DFT results

CHGNet 0.3.0 (machine-learned potential) run on gallium(III) arsenide (P4_2/mnm, No. 136) finished: volume = 25 Å³ per atom [measured: GaAs (F-43m): volume = 22.59 Å³/atom (diffraction)]
r2SCAN-L run on 2H-NbS2 (P63/mmc), Ru substituting for Nb, 1 in 8 finished: density of states within about 0.4 eV of the Fermi level = 0.441 states/eV per atom
PET-OMat-S (machine-learned potential) run on Al2BP3 (Cm), neutral Al-on-P antisite (site 2 of 6), 72-atom cell, from the pure elements finished: defect formation energy = 2.7 eV
DFT-HSE06 run on (110)-oriented Al4Ir5Hf surface (P4/mmm, No. 123), 6.3 Å film finished: density of states within about 0.2 eV of the Fermi level = 0.416 states/eV per atom